Calculated properties

r²SCAN+D3(BJ) predicts that NbMo₂TaS₈ (niobium molybdenum tantalum sulfide) in P6̄m2 (at 1 GPa) (remark: doubtful) has a density of states within about 0.4 eV of the Fermi level of 0.329 states/eV per atom.
PBEsol gives MnP-type palladium monosilicide in Pnma (+0.8% equibiaxial strain in (010)) a lattice constant a of 5.596 Å, a lattice constant b of 3.415 Å, a lattice constant c of 6.133 Å, a density of 7.622 g/cm³, a mean distance to the nearest neighbour of 2.439 Å and a shortest distance from Pd to its first shell of neighbours of 2.439 Å. In the lab, PdSi (Pnma) shows a = 5.65, b = 3.4, c = 6.15 Å (powder, X-ray diffraction, on the paper's own axes). In the lab, unstrained PdSi (Pnma) shows a density of 7.69 g/cm³.
PBEsol predicts that CuBiTeSe in Pmc21 (+3% biaxial strain in the (100) plane) has a volume of 27.9 Å³ per atom.
PBEsol predicts that Ca₂Ag₂CTe in P6̄m2 has a density of 5.573 g/cm³, a mean distance to the nearest neighbour of 2.664 Å, a lattice constant a of 4.351 Å, a lattice constant c of 7.915 Å and a mean distance from the Ca site to its 13 nearest neighbours of 3.209 Å.
PBEsol predicts that barium orthoplumbate (Ba₂PbO₄) in Pbam (same cell size and shape as Sr₂PbO₄) has a hole mass (harmonic mean over directions) of 1.299 m_e.
LAK predicts that B1 zirconium nitride has a bulk modulus of 251 GPa. Experiment gives it a bulk modulus of 248 GPa.
PBE gives ordered Ge₁.₅Si₁.₅N₄ in Pm (+0.5% axial strain in the [100] direction) an energy relative to the unstrained cell of 0.211 meV/atom and a uniaxial stress, positive in tension of 1.258 GPa.
LDA predicts that intermetallic ZrNbIr₂ in Amm2 (remark: doubtful: it includes the strain energy of another functional's geometry) has a formation energy of -0.64 eV per atom.
LDA predicts that Nb₂Se₅ (niobium selenide) in I4/mmm has a formation energy of -0.20 eV per atom.
CHGNet 0.3.0 (machine-learned potential) predicts that LiNb₂O₅ (lithium niobium oxide) in Pnma (remark: without LO-TO splitting) has a highest zone-center phonon of 636 cm⁻¹.
LDA gives WMoS₂Se₂ in P3m1 a computed smallest direct gap of 0.704 eV. Experiment gives WMoS2Se2 (alloy, P63/mmc) an optical gap of 1.74 eV (nanostructure, UV-Vis absorbance).
EAM (force field) gives intermetallic TiW₆ in Fmmm (remark: without LO-TO splitting) a highest zone-center phonon of 272 cm⁻¹.